{"formula": "BeHg2MgS4", "sg": "P3m1", "xc": "MACE-MPA-0+D3(BJ) (machine-learned potential)", "remark": "without LO-TO splitting", "maximum zone-center phonon frequency (no LO-TO splitting) [cm-1]": 580}
{"formula": "AlGaSeS", "sg": "P3m1", "case": "+2.4% biaxial strain in the (0001) plane", "xc": "PBE+D3(BJ)", "remark": "without LO-TO splitting", "maximum zone-center phonon frequency (no LO-TO splitting) [cm-1]": 461}
{"formula": "BiInAu3", "sg": "P2/m", "xc": "SevenNet-l3i5 (machine-learned potential)", "remark": "without LO-TO splitting", "maximum zone-center phonon frequency (no LO-TO splitting) [cm-1]": 127}
{"formula": "orthorhombic ZnGeN2", "sg": "Pna21", "xc": "GGA-PBEsol", "remark": "without LO-TO splitting", "maximum zone-center phonon frequency (no LO-TO splitting) [cm-1]": 761, "measured": "highest zone-centre phonon 785.9 cm⁻¹ (single crystal, polarized micro-Raman)"}
{"formula": "Sc6BN7", "sg": "C2/m", "xc": "GGA-PBEsol", "remark": "without LO-TO splitting", "maximum zone-center phonon frequency (no LO-TO splitting) [cm-1]": 708}
{"formula": "ZnHgCdSe3", "sg": "Imm2", "xc": "GGA-PBEsol", "remark": "without LO-TO splitting", "maximum zone-center phonon frequency (no LO-TO splitting) [cm-1]": 202}
{"formula": "NbSiC2", "sg": "R3m", "xc": "PET-OMat-S (machine-learned potential)", "remark": "without LO-TO splitting", "maximum zone-center phonon frequency (no LO-TO splitting) [cm-1]": 702}
{"formula": "Al4GaSb5", "sg": "Imm2", "case": "+1.5% biaxial strain in the (100) plane", "xc": "GGA-PBEsol", "remark": "without LO-TO splitting", "maximum zone-center phonon frequency (no LO-TO splitting) [cm-1]": 311}
{"formula": "anatase titanium dioxide", "sg": "I41/amd", "case": "-2% biaxial strain in the (110) plane", "xc": "RPBE", "remark": "without LO-TO splitting", "maximum zone-center phonon frequency (no LO-TO splitting) [cm-1]": 602, "measured": "unstrained TiO2 (anatase, I41/amd): highest zone-centre phonon 639 cm⁻¹ (powder, Raman)"}
{"formula": "1T-hafnium diselenide", "sg": "P-3m1", "case": "+1% biaxial strain in the (0001) plane, other dimensions held", "xc": "PBE+D3(BJ)", "remark": "without LO-TO splitting", "maximum zone-center phonon frequency (no LO-TO splitting) [cm-1]": 215}
{"formula": "AlInPAs", "sg": "R3m", "xc": "GFN1-xTB (tight binding)", "remark": "without LO-TO splitting", "maximum zone-center phonon frequency (no LO-TO splitting) [cm-1]": 386}
{"formula": "Pb2SSe", "sg": "R-3m", "case": "+3% biaxial strain in the (0001) plane", "xc": "GGA-PBEsol", "remark": "without LO-TO splitting", "maximum zone-center phonon frequency (no LO-TO splitting) [cm-1]": 180}
{"formula": "GeSi3", "sg": "P2/m", "xc": "GGA-PBEsol", "remark": "without LO-TO splitting", "maximum zone-center phonon frequency (no LO-TO splitting) [cm-1]": 495, "measured": "Si0.75Ge0.25 (diamond-type random alloy, Fd-3m): highest zone-centre phonon 502 cm⁻¹ (film, 300 K, Raman scattering)"}
{"formula": "AgAsO3", "sg": "R3m", "xc": "SevenNet-l3i5 (machine-learned potential)", "remark": "without LO-TO splitting", "maximum zone-center phonon frequency (no LO-TO splitting) [cm-1]": 839}
{"formula": "indium monotelluride", "case": "two-dimensional crystal", "xc": "PET-MAD-S 1.6 (machine-learned potential)", "remark": "without LO-TO splitting", "maximum zone-center phonon frequency (no LO-TO splitting) [cm-1]": 204}
{"formula": "Cs2FCl", "sg": "R-3m", "case": "+2.4% biaxial strain in the (0001) plane", "xc": "GGA-PBEsol", "remark": "without LO-TO splitting", "maximum zone-center phonon frequency (no LO-TO splitting) [cm-1]": 164}
{"formula": "B2 AlIr", "xc": "r²SCAN+rVV10", "remark": "without LO-TO splitting", "maximum zone-center phonon frequency (no LO-TO splitting) [cm-1]": 300}
{"formula": "Au2LiKS2", "sg": "Amm2", "case": "+1.6% biaxial strain in the (001) plane", "xc": "PET-MAD-S 1.6+D3(BJ) (machine-learned potential)", "remark": "without LO-TO splitting", "maximum zone-center phonon frequency (no LO-TO splitting) [cm-1]": 339}
{"formula": "hcp indium", "sg": "P63/mmc", "xc": "MACE-MPA-0 (machine-learned potential)", "remark": "without LO-TO splitting", "maximum zone-center phonon frequency (no LO-TO splitting) [cm-1]": 96}
{"formula": "rubidium hexafluorohafnate", "sg": "P-3m1", "xc": "GGA-PBE", "remark": "without LO-TO splitting", "maximum zone-center phonon frequency (no LO-TO splitting) [cm-1]": 570}
{"formula": "In4P2AsSb", "sg": "R3m", "xc": "r²SCAN", "remark": "without LO-TO splitting", "maximum zone-center phonon frequency (no LO-TO splitting) [cm-1]": 319}
{"formula": "NiAs-type manganese selenide", "sg": "P63/mmc", "case": "+0.5% uniaxial strain along [1-100]", "xc": "GGA-PBE", "remark": "without LO-TO splitting", "maximum zone-center phonon frequency (no LO-TO splitting) [cm-1]": 194}
{"formula": "Cd2Zn2S3Se", "sg": "P3m1", "case": "+1.5% biaxial strain in the (0001) plane", "xc": "PET-OMAD-S (machine-learned potential)", "remark": "without LO-TO splitting", "maximum zone-center phonon frequency (no LO-TO splitting) [cm-1]": 324}
{"formula": "Sr2PdO3", "sg": "Immm", "case": "+2% uniaxial strain along [001], other dimensions held", "xc": "WC", "remark": "without LO-TO splitting", "maximum zone-center phonon frequency (no LO-TO splitting) [cm-1]": 656}
{"formula": "CsCl-type cesium bromide", "case": "-2.4% biaxial strain in the (110) plane", "xc": "LDA", "remark": "without LO-TO splitting", "maximum zone-center phonon frequency (no LO-TO splitting) [cm-1]": 103, "measured": "unstrained CsBr (Pm-3m): highest zone-centre phonon 76.39 cm⁻¹ (measured phonon dispersion)"}
{"formula": "CdZnSe2", "sg": "P63mc", "xc": "PET-MAD-S 1.6 (machine-learned potential)", "remark": "without LO-TO splitting", "maximum zone-center phonon frequency (no LO-TO splitting) [cm-1]": 233}
{"formula": "lanthanum fluoride", "sg": "Pnma", "case": "+1% uniaxial strain along [100], other dimensions held", "xc": "GGA-PBE", "remark": "without LO-TO splitting", "maximum zone-center phonon frequency (no LO-TO splitting) [cm-1]": 426}
{"formula": "MgPbSe2", "sg": "P3m1", "xc": "PET-MAD-S 1.6+D3(BJ) (machine-learned potential)", "remark": "without LO-TO splitting", "maximum zone-center phonon frequency (no LO-TO splitting) [cm-1]": 281}
{"formula": "Ru2SrPbO6", "sg": "Fm-3m", "xc": "MACE-MPA-0 (machine-learned potential)", "remark": "without LO-TO splitting", "maximum zone-center phonon frequency (no LO-TO splitting) [cm-1]": 644}
{"formula": "cubic tungsten trioxide", "case": "-0.5% biaxial strain in the (001) plane", "xc": "r²SCAN", "remark": "without LO-TO splitting", "maximum zone-center phonon frequency (no LO-TO splitting) [cm-1]": 608}
{"formula": "TiVO4", "sg": "Pc", "xc": "PET-OMat-S (machine-learned potential)", "remark": "without LO-TO splitting", "maximum zone-center phonon frequency (no LO-TO splitting) [cm-1]": 756}
{"formula": "vacancy-ordered double perovskite cesium tellurium iodide", "case": "+1.2% shear strain between [110] and [001]", "xc": "GGA-PBEsol", "remark": "without LO-TO splitting", "maximum zone-center phonon frequency (no LO-TO splitting) [cm-1]": 163}